Simulation summary

With PBE0, we obtain for LiCrTe2 (P-3m1) (spins up-up-down) a magnetic moment per atom of 0.2 μB per atom.

With r2SCAN, we obtain for Fe₂Pd₂Ni₃ (C2/m) (+1.6% (001) biaxial strain, out-of-plane dimension fixed) a magnetic moment per atom of 1.3 μB per atom.

With HSE06, we obtain for Fe₂IrRh₃Pt₃ (Cm) (+1.5% (010) biaxial strain, out-of-plane dimension fixed) (remark: not the ground state) a magnetic moment per atom of 1.3 μB per atom.

With PBEsol, we obtain for FeTe (iron telluride) (P6₃/mmc) a magnetic moment per atom of 0.7 μB per atom.

With r2SCAN, we obtain for CaNiO₂ (P4/mmm) (at 12 GPa) a magnetic moment per atom of 0.0 μB per atom.

With SCAN+rVV10, we obtain for Mn₂Rh₄NiPd (Cmmm) a magnetic moment per atom of 0.9 μB per atom.

Calculations on HfTa₂Fe₃ (P4/mmm) with r2SCAN yield a magnetic moment per atom of 0.4 μB per atom.

Calculations on Co₉AgCu₂ (P1̄) ((001) plane strained biaxially by -1%) with PBEsol yield a magnetic moment per atom of 1.2 μB per atom.

Calculations on Ni₆In (R3̄) with HSE06 (remark: doubtful: the cell isn't fully relaxed) yield a magnetic moment per atom of 0.8 μB per atom.

Calculations on Co2Cu5 (R-3m) with LDA yield a magnetic moment per atom of 0.4 μB per atom.

With SCAN, we obtain for BaCrF₆ (Fm3̄m) (in the SrCrF₆ lattice) a magnetic moment per atom of 0.2 μB per atom.

Calculations on FeNi (Pmma) (in the FePd lattice) with WC yield a magnetic moment per atom of 1.8 μB per atom. In the lab, unstrained Fe0.5Ni0.5 (alloy, Fm-3m) shows a saturation moment per atom of 1.69 μB (experimental value quoted from Swartzendruber et al.).

Calculations on CaNi₂O₃ (Immm) with PBEsol yield a magnetic moment per atom of 0.6 μB per atom.

Calculations on VCu₃ (Pm3̄m) with LDA yield a magnetic moment per atom of 0.7 μB per atom.

Calculations on CaLaGdCu₆ (P6/mmm) with HSE06 yield a magnetic moment per atom of 0.9 μB per atom.

With PBEsol, we obtain for AgAu₂Fe₄ (Cmmm) a magnetic moment per atom of 1.5 μB per atom.

Calculations on Np₂Pt₂Tl (P4/mbm) with LDA (remark: not the ground state) yield a magnetic moment per atom of 1.4 μB per atom.

Calculations on Mn₄C (Pm3̄m) with LDA+SOC (remark: doubtful: the cells may be in different spin or electronic states, so their differences needn't come from the stated change) yield a magnetic moment per atom of 0.2 μB per atom.

With mBEEF, we obtain for VTe₂ (vanadium ditelluride) (P6̄m2) (in the MoTe₂ lattice) a magnetic moment per atom of 0.3 μB per atom.

Calculations on MnAu₄Mg₃ (I4/mmm) ((001) plane strained biaxially by +2.25%) with MS-PBEl yield a magnetic moment per atom of 0.5 μB per atom.

Calculations on PdCoAuIn (Pmmm) with PBEsol+SOC yield a magnetic moment per atom of 0.3 μB per atom.

Calculations on TiMn₂Ga (Fm3̄m) with PBEsol (remark: doubtful) yield a magnetic moment per atom of 0.7 μB per atom.

With optB86b-vdW, we obtain for D019 WCo3 (P63/mmc) a magnetic moment per atom of 0.2 μB per atom.

With HSE06, we obtain for Ca2MnZnO2SeS (P3m1) a magnetic moment per atom of 0.6 μB per atom.

With SCAN+rVV10, we obtain for Au2CoGeS4 (Pmn21) (spins ferromagnetic) a magnetic moment per atom of 0.4 μB per atom.

With r2SCAN, we obtain for B20 manganese monogermanide a magnetic moment per atom of 1.1 μB per atom. As measured, it has a saturation moment per atom of 0.95 μB (B20, in a saturating field, 5 K, approximate; field-induced technical saturation above about 13 T, helimagnet, magnetization curves).

With LDA, we obtain for Hf₄Ru₃Co (Pmmm) a magnetic moment per atom of 0.0 μB per atom.

With PBEsol, we obtain for FePtPd₂ (P3m1) (parallel (FM) spin order) a magnetic moment per atom of 0.9 μB per atom.

Calculations on Co2NiSn (P4/mmm) with HSE06 yield a magnetic moment per atom of 0.9 μB per atom.

With PBEsol, we obtain for W2Ir3Co3 (P-6m2) (-0.75% biaxial strain in the (11-20) plane) a magnetic moment per atom of 0.2 μB per atom.

With r2SCAN, we obtain for FeMnSb₂O₈ (Cmmm) a magnetic moment per atom of 0.7 μB per atom.

With TM, we obtain for Mn7Pb (Fm-3m) (on the lattice of Mn7Ge) a magnetic moment per atom of 3.0 μB per atom.